DFT results

In experiments on AuCdCsS2 (orthorhombic), the band gap is 3.06 eV.
Task: estimate the HSEsol result for AuCdCsS2 (space group Cmme).
Answer: calculated least direct gap 3.30 eV, calculated band gap with spin-orbit coupling 2.87 eV, density 6.06 g/cm³ and energy above competing phases -10 meV/atom

Task: estimate the HSE06+D3 result for CsO2Tl (space group R-3m).
Answer: calculated least direct gap 2.53 eV, density 8.80 g/cm³ and energy above competing phases 9 meV/atom

Task: estimate the HSE06 result for AgRb2S4Ta (space group Fddd).
Answer: calculated least direct gap 3.51 eV

When SnF2 (C2/c) is measured, the density is 4.85 g/cm³ (293 K).
Q: What does r2SCANh give for tin(II) fluoride (SnF2) (space group Fm-3m)?
A: The calculated least direct gap is 4.44 eV, the calculated band gap with spin-orbit coupling is 4.25 eV, the density is 5.29 g/cm³ and the energy above competing phases is 161 meV/atom.

Task: estimate the HSE06 result for NSeTa (space group P2_13).
Answer: calculated least direct gap 2.67 eV

Task: estimate the HSE06 result for C2CsFeO6 (space group R-3).
Answer: calculated least direct gap 3.59 eV and density 3.62 g/cm³

Task: estimate the HSE06 result for ITe2Tl5 (space group I4/mcm).
Answer: calculated least direct gap 0.71 eV

Task: estimate the HSE06 result for HgPdSc2Sn2 (space group R3m).
Answer: calculated least direct gap 1.23 eV, density 7.70 g/cm³ and energy above competing phases -32 meV/atom

Q: What does HSE06 give for Bi6O13 (space group Imm2)?
A: The calculated least direct gap is 1.91 eV.

Task: estimate the HSE06 result for Li2PtI6 (space group R-3).
Answer: calculated least direct gap 2.03 eV

Q: What does HSE06 give for Th6O6Te5Cl2 (space group I4mm)?
A: The calculated least direct gap is 0.75 eV.

Task: estimate the HSE06 result for Ba2BiO6Pa (space group Fm-3m).
Answer: calculated least direct gap 3.77 eV

When LaOBr (P4/nmm) is measured, the optical gap is 5.35 eV (powder, diffuse reflectance edge) and the density is 6.11 g/cm³ (PbFCl type, X-ray density from lattice constants, X-ray diffraction).
Task: estimate the HSE06 result for lanthanum oxybromide (LaOBr) (space group P4/nmm).
Answer: calculated least direct gap 5.49 eV, density 5.52 g/cm³ and energy above competing phases -142 meV/atom

Experimentally, Sn(IO3)4 (P-1) has a band gap of 3.96 eV.
Q: What does HSE06 give for Sn(IO3)4 (space group P-1)?
A: The calculated least direct gap is 4.39 eV.

Task: estimate the r2SCAN result for IrNaO4Rb (space group Cm).
Answer: calculated least direct gap 0.51 eV

Q: What does r2SCAN give for Li3MnNi4O8 (space group P-1)?
A: The calculated least direct gap is 0.25 eV.

Experimentally, Cr2S3 (R-3) has a band gap of 0.98 eV (powder, UV-Vis absorption).
Task: estimate the r2SCAN result for chromium sesquisulfide (Cr2S3) (space group R3).
Answer: calculated least direct gap 0.95 eV

As measured, YPO4 (I41/amd) has an optical gap of 8.55 eV (powder, 7 K, exciton peak in VUV luminescence excitation spectrum).
Task: estimate the HSE06 result for scheelite yttrium orthophosphate.
Answer: calculated least direct gap 7.35 eV

Task: estimate the HSE06 result for SrSm2BeO5 (space group Pmc21) (remark: 4f levels left out).
Answer: calculated least direct gap 5.58 eV

Q: What does r2SCAN give for Ag3F10Zr (space group P-3m1)?
A: The calculated least direct gap is 0.17 eV.

As measured, Na2GeO3 (Cmc21) has a density of 3.31 g/cm³ (orthorhombic).
Task: estimate the r2SCANh result for sodium germanate (Na2GeO3) (space group Cmc2_1).
Answer: calculated least direct gap 4.97 eV, density 3.38 g/cm³ and energy above competing phases -61 meV/atom

Task: estimate the HSE06 result for CsH2K (space group P6_3/mmc).
Answer: calculated least direct gap 3.50 eV

Q: What does HSE06 give for Cs3F4Tl (space group I4/mmm)?
A: The calculated least direct gap is 5.71 eV.

Experimentally, ScNbO4 (monoclinic wolframite-type, P2/c) has a band gap of 4.8 eV (powder, UV-vis diffuse reflectance).
Q: What does HSE06 give for scandium niobate (ScNbO4) (space group I-4m2)?
A: The calculated least direct gap is 3.80 eV, the density is 4.28 g/cm³ and the energy above competing phases is 24 meV/atom.

Task: estimate the HSE06+D3 result for I2OTi (space group Imm2).
Answer: calculated least direct gap 1.47 eV, calculated band gap with spin-orbit coupling 1.21 eV, density 5.27 g/cm³ and energy above competing phases 114 meV/atom

Task: estimate the r2SCAN+D4 result for cadmium(II) hydroxide (Cd(OH)2) (space group Pmn2_1).
Answer: calculated least direct gap 2.38 eV

Task: estimate the HSE06 result for rubidium tetrachloropalladate (Rb2PdCl4) (space group P4/mmm).
Answer: calculated least direct gap 3.24 eV

Q: What does PBE+U give for vanadium dioxide (VO2) (space group Pmn2_1)?
A: The calculated least direct gap is 1.03 eV.

When AgCuS (room-temperature orthorhombic (beta), Cmc21) is measured, the band gap is 1.25 eV (powder, 300 K, diffuse reflectance).
Q: What does r2SCAN+rVV10 give for silver copper sulfide (AgCuS) (space group Cmcm)?
A: The calculated least direct gap is 0.50 eV.

Task: estimate the r2SCAN+U result for AlF6LiV (space group P4_2nm).
Answer: calculated least direct gap 3.74 eV

Task: estimate the HSE06 result for Ga2I6Zr (space group R-3).
Answer: calculated least direct gap 1.72 eV

In experiments on MgGa2Se4 (I-4), the band gap is 2.96 eV (defect chalcopyrite-like, tetragonal, powder, 300 K, UV-Vis-NIR diffuse reflectance).
Task: estimate the HSEsol result for MgGa2Se4 (space group I-4).
Answer: calculated least direct gap 2.92 eV, density 4.58 g/cm³ and energy above competing phases -10 meV/atom